crystal	space group	case	functional	volume [Å³ per atom]	measured
orthorhombic O3 Tl1 V1	Pbcm	-	PBEsol	16.3	-
cubic Pd2 Sc1 Y1	Fm-3m	-	r²SCAN	19.7	-
YPt5Al2	I4/mmm	-	r²SCAN	15.8	-
hexagonal As1 Ba1 Pd1	P63/mmc	-	r²SCAN	26.2	-
orthorhombic perovskite KCdF3	-	-	r²SCAN+rVV10	15.9	volume 16.13 Å³/atom (diffraction)
UCu2Si2	I4/mmm	-	r²SCAN	15.9	volume 15.75 Å³/atom (diffraction)
tetragonal Au1 Ge2 Pt1 Th1	I4mm	-	r²SCAN+rVV10	19.9	-
tetragonal Ge4 Rh4 Sr1	I4/m	spin-unpolarized	r²SCAN	18.5	-
hexagonal Ca1 Pd3	P63/mmc	-	r²SCAN	17.3	-
tetragonal La3 Sb2 Y1	P-4m2	-	r²SCAN+rVV10	32.2	-
cubic Cu1 O4 Tc1	Fd-3m	-	r²SCAN	12.9	-
tetragonal Cu5 Sb1 Zr1	P4/nmm	-	r²SCAN	14.7	-